Simulation summary

1. cubic Li$_2$Te [#225], 4 GPa: PBEsol lattice constant a 6.206 Å, density ρ 3.932 g/cc, avg. NN distance r$_{NN}$ 2.687 Å [experiment: Li2Te (Fm-3m) at ambient pressure: a = 6.517 Å; Li2Te (fluorite, Fm-3m) at ambient pressure: density 3.39 g/cm³ (X-ray)]
2. trigonal Pd$_4$Au$_3$Ag$_2$Sn$_3$ [#164]: LDA theoretical electronic band gap 0.00 eV